{"formula": "YPtBi", "sg": "F4̄3m", "case": "uniaxial strain ε = +1% along [111]", "xc": "DFT-PBE", "a [Å]": 6.754, "volumetric mass density [g/cm^3]": 10.63, "⟨d_NN⟩ [Å]": 2.919, "minimum first-shell distance around Y [Å]": 2.919, "longest center-to-vertex distance in the Y coordination polyhedron [Å]": 2.942, "⟨ε_⊥⟩ [%]": -0.300, "experimental value": "unstrained YPtBi (half-Heusler, F-43m): a = 6.65 Å (powder X-ray diffraction)"}
{"formula": "Si₇C₃Ge₄", "sg": "R3m", "xc": "DFT-PBE", "formation energy per atom [eV atom⁻¹]": 0.33}
{"formula": "ScIn₂YN₄", "sg": "P3m1", "case": "biaxial ε_∥ = -1.5%, (112̄0) plane", "xc": "MACE-MPA-0+D3(BJ) (machine-learned potential)", "strain energy E_s [meV/atom]": 2.808, "half-trace of the in-plane stress tensor (compression negative) [GPa]": -1.853}
{"formula": "YLuSi2O7", "sg": "C2", "case": "-2.25% biaxial strain in the (001) plane, other dimensions held", "xc": "DFT-PBE", "CBM effective mass [m_e]": 0.50}